Simulation summary

white tin (elemental tin), +4.5% biaxial strain in the (001) plane, other dimensions held
functional: DFT-PBE
c-axis unscreened plasma energy: 7.836 eV
ρ0λ averaged over transport directions: 8.447 10⁻¹⁶ Ω m²
product of resistivity and electron mean free path in the ab plane: 7.842 10⁻¹⁶ Ω m²
ρ0λ along c: 9.990 10⁻¹⁶ Ω m²

LaMo2B2 [I4/mmm]
functional: r²SCAN+rVV10
computed band gap Eg: 0.00 eV

C2NbW [Imm2]
functional: DFT-PBEsol
ΔHf: -0.22 eV per atom

WB2 [R-3m]
functional: DFT-PBEsol
electron-phonon resistivity at 300 K: 10.6 micro-ohm cm
measured: WB2 (P63/mmc): resistivity 23.49 μΩ cm (polycrystal, 295 K, four-point probe)

C2HfSi [P3m1]
functional: DFT-PBE
electron effective mass: 0.35 m_0

ZnS (zinc(II) sulfide) [F-43m], on the lattice of ZnSe
functional: rSCAN
computed band gap Eg: 2.01 eV
measured: unstrained ZnS (cubic, F-43m): band gap 3.68 eV (298 K)

BGaP2 [R3m]
functional: DFT-PBEsol
ΔHf: -0.16 eV per atom

AgAlTi [I4mm]
functional: EAM (force field)
remark: doubtful: it relaxed to a cell whose proportions differ from the given one's by over 8%; without LO-TO splitting
highest optical phonon frequency at Γ: 237 1/cm